DFT results

Compound & Space group & Case & measured & Theory & Remark & Result \\
\hline
ZrMoN$_{2}$ & R$\bar{3}$m & +1.5% biaxial strain in the (0001) plane & - & WC & - & density of states within about 0.2 eV of the Fermi level 0.575 states/eV per atom \\
Na$_{2}$La$_{2}$Zr$_{3}$O$_{10}$ & I4/mmm & - & - & GGA-PBEsol & - & mean electron mass 1.02 electron masses \\
GeSnSe$_{4}$ & - & sheet & - & GGA-PBEsol & - & ionization potential 5.7 eV \\
cobalt monoaluminide (CoAl) & P6$_{3}$/mmc & - & - & LAK & - & net moment 0.5 μB per atom \\
ZrTiSe4 & - & sheet, +1.6% biaxial strain in its plane & - & GFN1-xTB (tight binding) & - & lowest optical phonon at the zone centre (negative if imaginary) -38.67 cm⁻¹ \\
LuInGa$_{2}$O$_{6}$ & P$\bar{3}$m1 & - & - & GGA-PBEsol & without LO-TO splitting & top optical phonon 681 cm⁻¹ \\
Pd$_{3}$Ni$_{4}$ & R$\bar{3}$m & spins ferromagnetic & - & GGA-PBEsol & - & density of states within about 0.4 eV of the Fermi level 1.480 states/eV per atom; spin polarisation near the Fermi level -57.57 %; largest spin moment on one atom 0.769 μB \\
B2 NiMn & Pm-3m & +2% biaxial strain in the (001) plane & - & GGA-PBE & - & density 7.496 g/cm³; mean distance to the nearest neighbour 2.539 Å; shortest distance from Mn to its first shell of neighbours 2.539 Å; longest distance from Mn to its first shell of neighbours 2.539 Å; strain normal to the (001) plane -2.877 % \\
ruthenium disulphide (RuS$_{2}$) & Pnnm & - & RuS2 (pyrite, Pa-3): density = 6.23 g/cm³ & GGA-PBEsol & - & density 6.103 g/cm³; mean distance to the nearest neighbour 2.266 Å; lattice constant a 4.508 Å; lattice constant b 5.600 Å; lattice constant c 3.561 Å; mean distance from the S site to its 4 nearest neighbours 2.306 Å \\
MnSn & P4/mmm & - & - & GGA-PBEsol & - & density of states within about 0.2 eV of the Fermi level 0.756 states/eV per atom; mean Fermi velocity 4.851 10⁵ m/s; spin polarisation near the Fermi level -24.83 %; largest spin moment on one atom 3.240 μB \\
CdZnSSe & Amm2 & on the lattice of PbZnSSe & - & GGA-PBE & - & density of states within about 0.2 eV of the Fermi level 0.192 states/eV per atom; mean Fermi velocity 3.739 10⁵ m/s \\
RhCo & R$\bar{3}$m & +2% uniaxial strain along [1-100] & - & CHGNet 0.3.0 (machine-learned potential) & - & energy relative to the unstrained cell 2.295 meV/atom; uniaxial stress, positive in tension 2.737 GPa \\
Sn$_{2}$GeS$_{6}$ & - & sheet & - & GGA-PBEsol & - & ionization potential 6.7 eV \\
wurtzite SiGe & - & -2.4% uniaxial strain along [0001] & - & GGA-PBE & - & lowest optical phonon at the zone centre (negative if imaginary) 61.03 cm⁻¹ \\
HfW2TiO8 & Cmmm & +1% uniaxial strain along [001] & - & r²SCAN & - & density of states within about 0.4 eV of the Fermi level 0.379 states/eV per atom; energy relative to the unstrained cell 1.194 meV/atom; uniaxial stress, positive in tension 3.480 GPa \\
GaAlAsBi & R3m & +1% biaxial strain in the (11-20) plane, other dimensions held & - & DFT-LDA & - & calculated band gap 0.0 eV \\
Zn$_{4}$P$_{2}$S & P4/mmm & - & - & GGA-PBE & - & lattice constant a 5.043 Å; lattice constant c 4.982 Å; density 4.659 g/cm³; mean distance to the nearest neighbour 2.495 Å \\
Th$_{2}$Cu & I4/mcm & - & volume = 26.00 Å³/atom (diffraction) & PET-OMat-S (machine-learned potential) & - & volume 26 Å³ per atom \\
Bi2RuFeO6 & R3 & +3% uniaxial strain along [0001], other dimensions held & - & GGA-PBE & - & mean distance to the nearest neighbour 2.084 Å; shortest distance from Fe to its first shell of neighbours 1.977 Å; longest distance from Fe to its first shell of neighbours 2.239 Å \\
CdI2-type rhodium ditelluride & - & -2.4% biaxial strain in the (0001) plane & - & PBE+rVV10L & - & density of states within about 0.2 eV of the Fermi level 0.517 states/eV per atom; mean Fermi velocity 6.439 10⁵ m/s; energy relative to the unstrained cell 11.63 meV/atom; mean in-plane stress, positive in tension -3.278 GPa \\
chromium monosilicide (CrSi) & P6$_{3}$/mmc & spins alternating (11-20) planes & - & GGA-PBEsol & doubtful: it includes the strain energy of another functional's geometry & energy relative to the ferromagnetic start 5.06 meV per Cr atom \\
CuAu-type copper indium selenide & - & +2% biaxial strain in the (001) plane & - & PET-OMat-S (machine-learned potential) & - & lowest optical phonon at the zone centre (negative if imaginary) 50.75 cm⁻¹ \\
SrGaGeH & P3m1 & - & - & HSE06@PBE & - & calculated band gap 1.0 eV \\
InGa$_{2}$N$_{2}$Sb & Imm2 & +1% biaxial strain in the (001) plane & - & MACE-MPA-0 (machine-learned potential) & - & energy relative to the unstrained cell 1.078 meV/atom; mean in-plane stress, positive in tension 0.947 GPa \\
TaCu & C2/m & - & - & GGA-PBEsol & - & density of states within about 0.2 eV of the Fermi level 0.763 states/eV per atom \\
ruthenium(VIII) oxide (RuO$_{4}$) & C2/c & - & - & r2SCAN+D3(BJ) & - & volume 15 Å³ per atom \\
PbZnTe$_{2}$ & - & sheet, -0.5% biaxial strain in its plane & - & PET-MAD-S 1.6 (machine-learned potential) & without LO-TO splitting & top optical phonon 212 cm⁻¹ \\
IrNi$_{2}$Cu$_{2}$ & I4/mmm & - & - & r²SCAN & doubtful: it includes the strain energy of another functional's geometry & energy of formation 0.1 eV per atom \\
Fe$_{3}$Co$_{2}$ & I4/mmm & - & - & PET-OMat-S (machine-learned potential) & - & elastic constant C44 119.8 GPa \\
InGa & Pm$\bar{3}$m & - & - & GGA-PBEsol & - & density 7.048 g/cm³; mean distance to the nearest neighbour 3.045 Å; lattice constant a 3.516 Å; mean distance from the Ga site to its 8 nearest neighbours 3.045 Å \\
Mg$_{2}$HgSeTe$_{2}$ & P3m1 & - & - & r²SCAN & - & calculated smallest direct gap 1.180 eV \\
WNbAs2P2 & Cm & under uniaxial strain of +1.5% in the [001] direction & - & GGA-PBEsol & - & volume 16 Å³ per atom \\